Computed values

PBEsol predicts that tetragonal silicon disulfide (space group I$\bar{4}$2d, #122) ((001) plane strained biaxially by -4.5%, remaining dimensions unchanged) (remark: doubtful) has an energy relative to the unstrained cell of 15.94 meV/atom.
PBEsol gives TaTiSi (space group P3m1) a volume of 16.2 Å³/atom.
rev-vdW-DF2 gives InAg$_{2}$Ti (space group Fm$\bar{3}$m, #225) (remark: doubtful: it includes the strain energy of another functional's geometry) an energy of formation of 0.01 eV/atom.
PBEsol predicts that B2 ruthenium aluminide has a lattice constant a of 2.976 Å, a density of 8.069 g/cm³ and a mean distance to the nearest neighbour of 2.577 Å. When RuAl (Pm-3m) is measured, a = 2.992 Å (quoted from Fleischer et al.) and the density is 7.95 g/cm³ (B2).
GLLB-SC predicts that rock-salt barium sulfide (space group Fm$\bar{3}$m, #225) (-1.5% (111) biaxial strain) has a calculated band gap of 4.31 eV. Experiment gives unstrained BaS (NaCl type, Fm-3m) a band gap of 3.81 eV (single crystal, 2 K, indirect, X conduction band to Γ valence band).
PBEsol gives Pd$_{2}$Zr (space group I4/mmm, #139) an energy of formation of -0.77 eV/atom.
PBE predicts that rock-salt magnesium oxide (applied [110]–[001] shear of +4.5%) has an energy relative to the unstrained cell of 8.688 meV/atom and a shear stress of 6.452 GPa.
PBEsol predicts that Sr (space group Fm-3m) has a volume of 51.9 Å³/atom. Experimentally, Sr (Fm-3m) has a volume of 56.32 Å³/atom (diffraction).
PBEsol on HSE06 bands + SOC gives MgGeN$_{2}$ (magnesium germanium nitride) (space group R3m, #160) (+0.75% (0001) biaxial strain) an electron mobility at 300 K (mean over directions) of 870.0 cm²/(V s), an electron mobility at 300 K (in the strained plane, on average) of 961.6 cm²/(V s) and an electron mobility at 300 K (normal to the strained plane) of 686.7 cm²/(V s).
HSE06@PBE gives AlIn$_{2}$As$_{3}$ (space group Imm2, #44) a calculated band gap of 1.00 eV.
PET-OMAD-S (machine-learned potential) gives TlMgLi$_{2}$ (space group Fm$\bar{3}$m, #225) a volume of 18.5 Å³/atom. In the lab, it shows a volume of 19.68 Å³/atom (diffraction).
PBE gives body-centered cubic niobium (6 GPa) a density of states within about 0.2 eV of the Fermi level of 1.498 states/eV per atom and a mean Fermi velocity of 5.682 10⁵ m/s.